Calculated properties

Formula; Symmetry; Case; Functional; Remark; Result; experimental value
ScGaO3; R3c; -; PBEsol; -; energy of formation -2.76 eV per atom; -
MgSiN2; R3m; +1.5% biaxial strain in the (0001) plane; PET-OMat-S+D3(BJ) (machine-learned potential); without LO-TO splitting; top optical phonon 1025 cm⁻¹; unstrained MgSiN2 (wurtzite-derived orthorhombic, Pna21): highest zone-centre phonon 1026 cm⁻¹ (powder, Raman)
CuCoGe2; Pnnm; using the IrCuGe2 cell parameters; PBE; -; density of states within about 0.2 eV of the Fermi level 0.684 states/eV per atom; -
Cr2ZrHf2N5; I4/mmm; -; rSCAN; -; theoretical band gap 0.00 eV; -
WSnO5; Pmn21; uniaxial strain ε = -1.5% along [100]; PET-OMat-S (machine-learned potential); -; volume 14.5 Å³ per atom; -
ordered Hf0.75Zr0.25O2; P-4m2; -; WC; doubtful: it includes the strain energy of another functional's geometry; energy of formation -3.58 eV per atom; -
niobium ditelluride; R3m; at p = 8 GPa; LDA; -; "density of states within about 0.2 eV of the Fermi level 0.864 states/eV per atom; mean Fermi velocity 2.667 10⁵ m/s"; -
IrRuGeSi; P4mm; +1% isotropic strain within the (001) plane; PBE; -; volume 13.9 Å³ per atom; -